DFT results

K2CdSiTe4 [I-42m, tetragonal] / r2SCANh / calculated energy band gap 2.0 eV
BiTaNb2S6 [P6322] / HSE (remark: without spin-orbit coupling) / calculated energy band gap 0.3 eV
Ca3ZnAl6O13 [R3m, rhombohedral] / r²SCAN / calculated energy band gap 4.3 eV
Ca2Mg2(CN2)N2 [R-3m, rhombohedral] / GW (G0W0 from r2SCAN) / calculated energy band gap 4.7 eV
KMnHTe [Cmcm] / HSE / calculated energy band gap 2.2 eV
RhPS [Pca2_1, orthorhombic] / HSE / calculated energy band gap 2.2 eV
Zn2I5Cl [P2_1/m, monoclinic] / r2SCANh / calculated energy band gap 2.3 eV
Ba2YMgSb3 [P6_3/mmc, hexagonal] / HSE / calculated energy band gap 0.5 eV
Be2B3C2N7 [Cm, monoclinic] / HSE / calculated energy band gap 3.8 eV
Pr2O2Te [I4/mmm, tetragonal] / HSE (remark: 4f levels left out) / calculated energy band gap 2.4 eV [experiment: band gap 2.6 eV (powder, diffuse reflectance)]
CaIn2O4 [Fd-3m, cubic] / HSE / calculated energy band gap 3.6 eV [experiment: CaIn2O4 (Pnma): band gap 3.2 eV (powder, approximate, RuO2-loaded photocatalyst)]
GeIrSe [P2_1/c, monoclinic] / DD-RSH-CAM with spin-orbit coupling / calculated energy band gap 1.3 eV
beta-BiAsO4 / HSE / calculated energy band gap 4.4 eV
SrY2O4 [Pnma, orthorhombic] / HSE / calculated energy band gap 5.3 eV [experiment: band gap 6.1 eV (vacuum-ultraviolet reflectance)]
Sr2PrY2As4Br [R-3m, rhombohedral] / HSE (remark: 4f levels left out) / calculated energy band gap 0.2 eV
Ga [R-3m, rhombohedral] / r²SCAN / calculated energy band gap 0.0 eV [experiment: Ga (Cmce): band gap 0 eV (a metal, no gap)]
1T-HfS2 [P-3m1, trigonal] / QSGW / calculated energy band gap 2.2 eV [experiment: band gap 1.9 eV]
chalcopyrite AgInSe2 [I-42d, tetragonal] / an optimally tuned hybrid with spin-orbit coupling / calculated energy band gap 1.1 eV [experiment: band gap 1.2 eV (chalcopyrite, direct)]
Tl2Ni2O7 [Imma, orthorhombic] / r2SCAN+U / calculated energy band gap 0.9 eV
TlCuHfS3 [P21/m] / HSE / calculated energy band gap 1.6 eV
La4Si2O7Te3 [I4_1/amd, tetragonal] / r2SCANh / calculated energy band gap 2.7 eV
Ra6Zr2Ti3SnO18 [P-3m1, trigonal] / G0W0 with spin-orbit coupling / calculated energy band gap 4.2 eV
CuAlGe2N4 [Pc, monoclinic] / HSE / calculated energy band gap 2.5 eV
KSi3As3 [Pmn2_1, orthorhombic] / HSE / calculated energy band gap 1.5 eV